HfRu3Sc2Si3 (Amm2) | PET-MAD-S 1.6 (machine-learned potential) | lowest optical phonon at the zone centre (negative if imaginary) 117.1 cm⁻¹
OsSiZr (P-62m), on the lattice of ZrOsGe | hybrid DFT (HSE06) | calculated band gap 0.00 eV; vs lab value: unstrained OsSiZr (Pnma): band gap 0 eV (a metal, no gap)
InN2Sc (R-3m) | PET-OMAD-S (machine-learned potential) | shear modulus (Hill average) 102.8 GPa | Young's modulus (Hill average) 258.6 GPa | elastic constant C11 353.4 GPa | elastic constant C12 110.0 GPa | elastic constant C13 87.66 GPa | elastic constant C33 328.9 GPa
calcium silicon nitride (CaSiN2) (I-42d), at 15 GPa | DFT (r2SCAN) | calculated smallest direct gap 4.630 eV; vs lab value: CaSiN2 (orthorhombic, Pbca) at ambient pressure: optical gap 4.16 eV (powder, diffuse reflection spectrum)
ZnLuNO (Pmma) | DFT (r2SCAN) | formation energy -1.85 eV/atom
AlAuS2 (P63/mmc) | hybrid DFT (HSE06) | calculated smallest direct gap 2.720 eV
Ba3Hf2O7 (I4/mmm), +1.5% biaxial strain in the (100) plane, other dimensions held | DFT (r2SCAN) (remark: without LO-TO splitting) | highest zone-center phonon frequency 640 cm-1
Al2SiSnSr (I4mm) | PET-OMAD-S (machine-learned potential) (remark: doubtful: it relaxed to a cell whose proportions differ from the given one's by over 8%) | formation energy -0.26 eV/atom
15R-SiC (R3m) | SevenNet-l3i5 (machine-learned potential) (remark: without LO-TO splitting) | highest zone-center phonon frequency 898 cm-1; vs lab value: highest zone-centre phonon 965 cm⁻¹ (15R, Raman)
AgCs4Cu3 (Pmm2) | r2SCAN+D3(BJ)-ATM | volume 38.5 Å³/atom
AlMo2N4Zr (P3m1) | hybrid DFT (HSE06) (remark: doubtful: it includes the strain energy of another functional's geometry) | formation energy -0.58 eV/atom
SiTiZn2 (P4/mmm) | SOGGA | volume 13.7 Å³/atom
Al2CFe2La2 (C2/m) | r2SCAN+rVV10 | formation energy -0.18 eV/atom
AsGa4Sb3 (Pmm2) | DFT-PBEsol | lowest optical phonon at the zone centre (negative if imaginary) 50.00 cm⁻¹ | mean lattice thermal conductivity at 300 K 17.72 W/(m K) | mean lattice thermal conductivity at 300 K with a single isotope of each element 17.99 W/(m K); vs lab value: GaAs0.25Sb0.75 (alloy, F-43m): thermal conductivity 0.058 W/(cm K) (ceramic, 300 K, total, hot pressed)
indium antimonide (InSb) (Cmcm), +3.6% biaxial strain in the (010) plane | r2SCAN-L | volume 30.5 Å³/atom; vs lab value: unstrained InSb (F-43m): volume 33.98 Å³/atom (diffraction)
Ga2TaNbO8 (Cmmm) | DFT-PBEsol | mean electron effective mass 0.62 m_e
Pd5Sn7 (I4mm), -4.5% uniaxial strain along [100], other dimensions held | PET-OMat-S (machine-learned potential) | lowest optical phonon at the zone centre (negative if imaginary) 51.98 cm⁻¹
Sc3SeTe2 (P-3m1) | optB88-vdW (remark: without LO-TO splitting) | highest zone-center phonon frequency 232 cm-1
CoHf2 (I4/mcm) | r2SCAN-L | formation energy -0.27 eV/atom
Cu3K3Sb2 (R-3m) | DFT-PBEsol | density 4.216 g/cm³ | mean distance to the nearest neighbour 2.901 Å | lattice constant a 5.905 Å | lattice constant c 21.58 Å | mean distance from the Sb site to its 3 nearest neighbours 2.512 Å
stannite copper cadmium tin sulfide | DFT-PBEsol | shear modulus (Hill average) 25.20 GPa | Young's modulus (Hill average) 67.96 GPa | elastic constant C11 95.10 GPa | elastic constant C12 66.60 GPa | elastic constant C13 63.87 GPa | elastic constant C33 93.87 GPa
B2 MnPd, +2.4% biaxial strain in the (001) plane | MACE-MPA-0 (machine-learned potential) (remark: not the ground state) | volume 15.4 Å³/atom; vs lab value: unstrained MnPd (Pm-3m): volume 15.63 Å³/atom (diffraction)
CdTa3B8 (P6/mmm) | hybrid DFT (HSE06) | calculated band gap 0.00 eV
C3Ge4Sn (P3m1) | OFR2 | volume 15.7 Å³/atom